| Formula | Space group | System | Theory | Remark | top zone-centre optical mode [cm^-1] | experiment |
|---|---|---|---|---|---|---|
| D022 vanadium trialuminide | - | - | PET-OMAD-S (machine-learned potential) | without LO-TO splitting | 380 | - |
| trigonal SrMg2Sb2 | P-3m1 | - | DFT (PBEsol) | without LO-TO splitting | 238 | - |
| tetragonal PbFI | P4/nmm | - | DFT (PBEsol) | without LO-TO splitting | 266 | - |
| L10 PtZn | P4/mmm | at 7.5 GPa | PET-OMAD-S (machine-learned potential) | without LO-TO splitting | 222 | - |
| rutile-type silica | - | under uniaxial strain of -1% in the [110] direction | DFT (PBEsol) | without LO-TO splitting | 939 | unstrained SiO2 (rutile (stishovite), P42/mnm): highest zone-centre phonon = 967 cm⁻¹ (Raman scattering) |
| cubic lead chloride | Fm-3m | - | DFT (PBEsol) | without LO-TO splitting | 178 | - |
| cubic SbIn | Pm-3m | with the lattice vectors of RhIn | SevenNet-0 (machine-learned potential) | without LO-TO splitting | 119 | unstrained SbIn (F-43m): highest zone-centre phonon = 179.5 cm⁻¹ (300 K, THz-TDS and far-FTIR reflectivity) |
| tetragonal TaRhAl2 | P4/mmm | with the lattice vectors of TaRhCo2 | PET-OMat-S (machine-learned potential) | without LO-TO splitting | 452 | - |